First-principles data

Compound & Symmetry & Functional & Average volume per atom [A^3/atom] & experimental value \\
\hline
RbHf$_{2}$B$_{6}$ & Pbcm & r2SCAN & 16 & - \\
Na2Ga4Th4N5 & P-3m1 & r2SCAN+rVV10 & 20 & - \\
Ni$_{3}$ZnSi$_{4}$As & C2/c & r2SCAN & 14 & - \\
Dy3YSe6 & R-3 & r2SCAN & 29 & - \\
Na$_{2}$CuP & Cmcm & r2SCAN & 19 & volume = 20.05 Å³/atom (diffraction) \\
TiTa$_{8}$N & P4/nmm & r2SCAN & 17 & - \\
RbAlGeO4 & Pna21 & r2SCAN & 16 & - \\
tetragonal BaNi$_{2}$As$_{2}$ & I4/mmm & r2SCAN & 20 & - \\
face-centered cubic La & - & r2SCAN+rVV10 & 36 & volume = 37.13 Å³/atom (diffraction) \\
Te$_{2}$Se & P6$_{3}$mc & r2SCAN+rVV10 & 30 & - \\
Gd2CuO4 & I4/mmm & r2SCAN+U+rVV10 & 13 & volume = 12.85 Å³/atom (diffraction) \\
Ba$_{2}$YMoO$_{6}$ & C2/m & r2SCAN+U & 15 & - \\
Cs$_{8}$BaTi$_{2}$O$_{9}$ & P$\bar{1}$ & r2SCAN & 25 & - \\
Sc$_{2}$Hf$_{3}$B$_{2}$C$_{4}$ & P6$_{3}$/mmc & r2SCAN & 12 & - \\
gamma-Ca$_{2}$SiO$_{4}$ & - & r2SCAN & 14 & volume = 13.81 Å³/atom (diffraction) \\
Lu$_{7}$Zr$_{8}$N$_{16}$ & R$\bar{3}$m & r2SCAN & 13 & - \\